* LuNiAl2 (001) surface (Cmcm), 16.9 Å thick film: r2SCAN-L work function Φ 4.1 eV
* tetragonal Fe2B: r²SCAN cell length a 5.092 Å, unit-cell parameter c 4.235 Å, D_calc 7.410 g/cm3, mean nearest-neighbor separation 2.154 Å, mean interatomic distance between iron and its 15 nearest neighbouring atoms 2.504 Å [measured: a = 5.109, c = 4.249 Å (tetragonal I4/mcm, 0 K), density = 7.32 g/cm³ (tetragonal)]
* Fe4Zn3 (I4/mmm), (101) surface, 8.6 Å film: GGA-PBEsol mean nearest-neighbor separation 2.394 Å, film thickness t from the outermost nuclear positions 7.979 Å, separation of the closest pair of atoms 2.257 Å
* ScHf6N8 (Fm-3m), neutral O interstitial defect, supercell of 30 atoms: MVS electronic DOS in a window of about ±0.4 eV centered on the Fermi energy 0.134 states/eV per atom
* gersdorffite-P213 (NiAsS), neutral Ni vacancy, supercell size: 24 atoms, reference: pure elements: GGA-PBEsol defect formation enthalpy ΔHf 1.9 eV
* Co3Ag2Cu2 (100) surface (I4mm), 5.3 Å thick film: HSE magnetic moment per atom 0.9 μB/atom
* Y2GaGe2 (C2/m): HSEsol computed VBM–CBM gap 0.0 eV
* HgSbP (11-20) surface (P3m1), 5.8 Å thick film: N12-SX (remark: doubtful: this k-mesh is coarse for a metal) ionisation energy 4.6 eV
* AuTlSb (Pna21), Pb substituting for Tl (site 2 of 2), 1 in 8: HSE ΔE_sub 0.3 eV
* AgAl (100) surface (C2/m), 4.1 Å thick film: r²SCAN (remark: doubtful) electronic DOS in a window of about ±0.2 eV centered on the Fermi energy 0.431 states/eV per atom
* SnGe9 (I-4m2): BEEF-vdW electronic DOS in a window of about ±0.4 eV centered on the Fermi energy 0.046 states/eV per atom
* CdHg7S4Se4 (Pm), neutral S-on-Se antisite defect (site 1 of 4), supercell size: 32 atoms, reference: pure elements: HSE (remark: doubtful: it includes the strain energy of another functional's geometry) defect formation enthalpy ΔHf 0.1 eV
* In2GeSTe2 (P3m1): r²SCAN min. optical phonon freq. at Γ (imag. as negative) 41.33 1/cm
* Rh2AgAuP4O16 (C2/m): BEEF-vdW magnetic moment per atom 0.0 μB/atom
* BaPtZn (P6_3/mmc), neutral Ba vacancy, supercell of 24 atoms: r2SCAN+SOC (remark: doubtful) electronic DOS in a window of about ±0.4 eV centered on the Fermi energy 0.311 states/eV per atom
* FeGaGe (010) surface (Fddd), 4.3 Å thick film: HSE computed VBM–CBM gap 0.0 eV
* WPt2Ni2 (C2/m), neutral W vacancy, 30-atom cell, from the pure elements: BEEF-vdW (remark: doubtful: it includes the strain energy of another functional's geometry) defect formation enthalpy ΔHf 2.5 eV
* CdZnSSe (100) surface (Pmn2_1), 8.1 Å thick film: PET-OMat-S (machine-learned potential) surface energy γ 0.3 J m⁻²
* PbN3Br (010) surface (Pnma), 6.3 Å thick film: HISS computed minimum vertical band gap 3.435 eV
* La2PdCuGe2 (11-20) surface (P-6m2), 8.6 Å thick film: DFT-LDA work function Φ 4.0 eV
* Nb3Mo2Ru (010) surface (Cmmm), 13.5 Å thick film: r²SCAN surface energy γ 2.7 J m⁻²
* CoCu6 (R-3m), (10-11) surface, 10.8 Å film: GGA-PBEsol surface energy γ 2.0 J m⁻²
* Cr2B (I4/mcm), O substituting for B, 25% O: GGA-PBEsol electronic DOS in a window of about ±0.4 eV centered on the Fermi energy 0.940 states/eV per atom
* Hf2TiSe2Te4, sheet: WC (remark: doubtful) electronic DOS in a window of about ±0.4 eV centered on the Fermi energy 0.292 states/eV per atom
* Ca2Mg3Au2Ga (Cm), neutral Au vacancy (next to 3 Ca, 1 Ga and 5 Mg), supercell size: 48 atoms, reference: pure elements: PET-OMAD-S (machine-learned potential) defect formation enthalpy ΔHf 2.1 eV
* Cs2PdHgCl6 (100) surface (I4/mmm), 14.8 Å thick film: DFT-LDA (remark: doubtful: it includes the strain energy of another functional's geometry) surface energy γ 0.2 J m⁻²
* Y5SnSe4 (I4/m), (100) surface, 18.3 Å film: HSE (remark: doubtful) electronic DOS in a window of about ±0.2 eV centered on the Fermi energy 0.300 states/eV per atom
* Ag2SnAsSe4 (P1): GGA-PBEsol electronic DOS in a window of about ±0.4 eV centered on the Fermi energy 0.381 states/eV per atom
* Ga4AlN3P2 (C2): PET-OMat-S (machine-learned potential) min. optical phonon freq. at Γ (imag. as negative) 137.9 1/cm
* rhombohedral MoS2: PBEsol+DMFT largest local d moment surviving at long times in the paramagnet 0.031 Bohr magnetons, largest instantaneous d-shell moment m_inst 1.726 Bohr magnetons
* V2PdAg (C2/m): r²SCAN electronic DOS in a window of about ±0.4 eV centered on the Fermi energy 1.040 states/eV per atom, modulus of rigidity (Hill average) 76.88 GPa, Young's modulus (Voigt–Reuss–Hill average) 202.6 GPa, νH 0.318, longitudinal wave velocity of the polycrystalline aggregate 5.627 km s⁻¹, shear sound speed (polycrystalline) 2.909 km s⁻¹
* SrRhCoSi2 (I-4m2), neutral Co vacancy, supercell of 25 atoms: r2SCAN+rVV10 electronic DOS in a window of about ±0.4 eV centered on the Fermi energy 0.393 states/eV per atom